## Ba2Y2TeSe3H2 (space group Fmmm)
SG4 results
volume: 26.6 Å3/atom

## ScSb5Se3Te6 (space group Cm), 2D slab, 1 layer thick
HSE06+D3 results
mean nearest-neighbour distance: 2.863 angstrom
thickness d from the bottommost to the topmost atom: 7.123 angstrom
lattice constant a: 4.125 angstrom
b: 21.61 angstrom

## tetragonal PbTiO3 (space group P4mm), Li substituting for Ti, 1 in 6
PBEsol results
substitution energy E_sub: 7.85 eV

## alpha-Si3N4
HISS results
computed width of the largest electronic gap close to EF: 6.952 eV
computed highest occupied to lowest unoccupied eigenvalue gap: 6.952 eV
measured: optical gap = 5.6 eV (powder, diffuse reflectance edge)

## orthorhombic Ba2SiO4 (space group Pnma), Sc substituting for Ba (20-fold site), 1 in 8
PBEsol results
net magnetic moment of the simulation cell (spin only): 0.999 μB

## In4Al3GaN2As6 (space group Cm)
PET-OMat-S (machine-learned potential) results
modulus of rigidity (Hill average): 35.61 GPa
isotropic Young's modulus in the Voigt–Reuss–Hill (VRH) scheme: 90.58 GPa
highest Γ-point phonon frequency of the simulation cell: 621.5 cm^-1
ΔH_mix relative to In2Al2NAs3 (Pmm2) and In2Ga2NAs3 (Pmm2): 0.470 meV atom⁻¹
Poisson's ratio (Voigt–Reuss–Hill average): 0.272
polycrystalline longitudinal sound velocity: 4.754 km s⁻¹

## Sn4Cd5PbSe2Te8 (space group Amm2)
vdW-DF results
electronic density of states near the Fermi level (within about 0.4 eV): 0.189 states/eV per atom

## chalcopyrite CuGaTe2, Cr dopant on a Ga site, on 1 of 10 sublattice sites
HSE06 results
substitution energy E_sub: 1.08 eV

## La3Pd2NiSn3 (space group P-62m), (10-10) surface, 13.1 Å film
HSE12s results
remark: doubtful: it includes the strain energy of another functional's geometry
surface energy σ: 1.10 J/m²

## PtSi, (100)-cut slab, about 8 Å thick, with germanium in place of the outermost silicon
r2SCAN results
work function Φ: 4.92 eV

## Ta2MoCo (space group P4/mmm)
MACE-MPA-0 (machine-learned potential) results
remark: without LO-TO splitting
highest-frequency Γ mode without LO–TO splitting: 191 cm^-1

## akimotoite (MgSiO3) (space group R-3), Ta dopant on a Mg site, on 1 of 8 sublattice sites
r2SCANh results
computed width of the largest electronic gap close to EF: 4.791 eV
computed highest occupied to lowest unoccupied eigenvalue gap: 2.589 eV
net magnetic moment of the simulation cell (spin only): 3 μB
maximum spin magnetic moment on a single atom: 1.994 μB
measured: undoped MgSiO3 (enstatite, Pbca): band gap = 8.8 eV (300 K, normal-incidence specular reflectance)